crystal & space group & case & functional & remark & result & expt. \\
\hline
VMgPCl & P4/mmm, tetragonal & using the MgVPBr cell parameters & GGA-PBEsol & - & net moment 0.00 μB/atom & - \\
MnSO4 & Cmcm, orthorhombic & NSP calculation & r2SCAN meta-GGA & - & lattice constant c 5.602 Å; density 4.196 g/cm³; mean distance to the nearest neighbour 1.564 Å & MnSO4 (Cmcm): a = 5.267, b = 8.046, c = 6.848 Å (diffraction, on the paper's own axes); MnSO4 (α, Cmcm): density = 3.47 g/cm³ (X-ray density, from lattice constants) \\
Ba2CaOsO6 & Fm-3m & +1.5% biaxial strain in the (111) plane & GGA-PBEsol & - & density of states within about 0.2 eV of the Fermi level 0.507 states/eV per atom; spin polarisation near the Fermi level 67.59 %; largest spin moment on one atom 1.134 μB; energy relative to the unstrained cell 3.695 meV/atom; mean in-plane stress, positive in tension 2.894 GPa & - \\
Fe2BaP2I2 & Immm, orthorhombic & under uniaxial strain of +0.5% in the [100] direction & GGA-PBEsol & - & computed band gap 0.00 eV & - \\
HfO2 & - & 2D slab, biaxial in-plane strain ε = +2.4% & PET-MAD-S 1.6 (machine-learned potential) & without LO-TO splitting & top optical phonon 544 cm-1 & - \\
Ti2ZrN3 & Immm, orthorhombic & biaxial ε∥ = +0.5%, (001) plane & GGA-PBEsol & - & density of states within about 0.2 eV of the Fermi level 0.413 states/eV per atom; energy relative to the unstrained cell 0.810 meV/atom; mean in-plane stress, positive in tension 2.795 GPa & - \\
ZrSiO4 & P2 & - & r2SCAN meta-GGA & doubtful & hole mass (harmonic mean over directions) 2.305 m_e & - \\
MnCuRbN2 & P-4m2, tetragonal & using the RbCuTaN2 cell parameters & SCAN & - & computed band gap 0.00 eV & - \\
ScInN2 & P-4m2, tetragonal & - & GGA-PBEsol & without LO-TO splitting & top optical phonon 589 cm-1 & - \\
CuPt & P4/mmm & +2.25% shear strain between [100] and [001] & EAM (force field) & - & energy relative to the unstrained cell 1.797 meV/atom; shear stress 1.918 GPa & - \\
Ca2KCsP2 & Pmmm, orthorhombic & - & GGA-PBEsol & - & density of states within about 0.2 eV of the Fermi level 0.313 states/eV per atom & - \\
NiCoB2 & P21/m, monoclinic & under uniaxial strain of -1.6% in the [001] direction & GGA-PBEsol & - & lattice constant a 3.892 Å; lattice constant b 3.003 Å; lattice constant c 5.523 Å; density 7.549 g/cm³; mean distance to the nearest neighbour 1.937 Å; shortest distance from Ni to its first shell of neighbours 2.072 Å & - \\
Sn2CuAg5 & Pmm2, orthorhombic & biaxial ε∥ = -1.5%, (001) plane & GGA-PBEsol & - & volume 17.3 Å³/atom & - \\
MnS & I-4m2 & +2% biaxial strain in the (001) plane, other dimensions held & GGA-PBE & - & largest spin moment on one atom 3.948 μB; energy relative to the unstrained cell 6.276 meV/atom; mean in-plane stress, positive in tension 2.201 GPa & unstrained MnS (α, Fm-3m): ordered moment = 5 μB (for Mn, 4.2 K) \\
TiZrO4 & P-4m2, tetragonal & - & GGA-PBE & doubtful: it includes the strain energy of another functional's geometry & energy of formation -3.10 eV/atom & TiZrO4 (Pbcn): formation enthalpy = -2024.1 kJ/mol (298 K) \\
Zn2Mg2SSe3 & P3m1, trigonal & biaxial ε∥ = -1%, (0001) plane & GGA-PBEsol & - & strain normal to the (0001) plane 0.773 % & - \\
PtAgCuAl & Pmmm & - & EAM (force field) & doubtful: it relaxed to a cell whose proportions differ from the given one's by over 8% & shear modulus (Hill average) 52.47 GPa; Young's modulus (Hill average) 140.2 GPa; Poisson's ratio (Hill average) 0.336; longitudinal speed of sound in a polycrystal 4.356 km/s; transverse speed of sound in a polycrystal 2.167 km/s; elastic Debye temperature 296.1 K & - \\
TiZrBa2O6 & P4/mmm, tetragonal & - & r2SCAN meta-GGA & - & lattice constant a 4.120 Å; lattice constant c 8.170 Å; density 6.104 g/cm³; mean distance to the nearest neighbour 2.182 Å & - \\
RhCu2Al6 & C2/m & -2% uniaxial strain along [100] & GGA-PBE & doubtful & density of states within about 0.2 eV of the Fermi level 0.310 states/eV per atom & - \\
hexagonal CrSi2 & - & ε_biax = -2.25% in the (0001) plane, all other strains zero & GW (G₀W₀@PBE) & - & computed smallest direct gap 0.781 eV & unstrained CrSi2 (P6222): smallest direct gap = 0.67 eV (optical absorption) \\
ZnMg5O6 & P31m, trigonal & shear strain of +1.5% between the [11-20] and [0001] directions & GGA-PBE & - & mean electron mass 0.33 m_e & - \\
MoSi2C3 & P3m1 & - & r2SCAN meta-GGA & - & volume 11.2 Å³/atom & - \\
Sb2Se2Te & - & 2D slab & r2SCAN+D4 & - & hole mass (harmonic mean over directions) 0.668 m_e & - \\
GaTe & - & 2D slab, biaxial in-plane strain ε = +1% & r2SCAN meta-GGA & - & mean distance to the nearest neighbour 2.561 Å; height between the outermost atoms 4.914 Å; shortest distance from Ga to its first shell of neighbours 2.435 Å; longest distance from Ga to its first shell of neighbours 2.686 Å & - \\
SnS2 & - & 2D slab & DFT-LDA & - & mean in-plane Young's modulus of the sheet 73.37 N/m & - \\
AlBSb2 & Amm2, orthorhombic & - & rVV10 & - & energy of formation 0.66 eV/atom & - \\
Fe3CoPt3Ni5 & Pmm2 & - & SevenNet-l3i5 (machine-learned potential) & - & bulk modulus 198 GPa & - \\
MnRhSr2O6 & P-3m1, trigonal & - & r2SCAN meta-GGA & - & net moment 0.40 μB/atom & - \\
Nb3Zr2C2N3 & Cm, monoclinic & under uniaxial strain of +1.5% in the [100] direction & r2SCAN meta-GGA & - & density of states at the Fermi level 0.331 states/eV per atom & - \\
zinc-blende CdTe & F-43m & -0.5% uniaxial strain along [111] & GGA-PBEsol & without LO-TO splitting & top optical phonon 142 cm-1 & unstrained CdTe (F-43m): highest zone-centre phonon = 141 cm⁻¹ (Raman scattering) \\
Ga2Al2P3As & Pm, monoclinic & under uniaxial strain of -0.8% in the [100] direction & DFT-LDA & - & hole mass (harmonic mean over directions) 0.301 m_e; energy relative to the unstrained cell 0.680 meV/atom; uniaxial stress, positive in tension -1.313 GPa & - \\
Nb2HfPb3O9 & Cmmm, orthorhombic & biaxial ε∥ = +0.5%, (001) plane & r2SCAN meta-GGA & - & lattice constant a 5.808 Å; lattice constant b 17.37 Å; lattice constant c 4.065 Å; density 9.151 g/cm³; mean distance to the nearest neighbour 2.199 Å; shortest distance from Nb to its first shell of neighbours 2.014 Å & - \\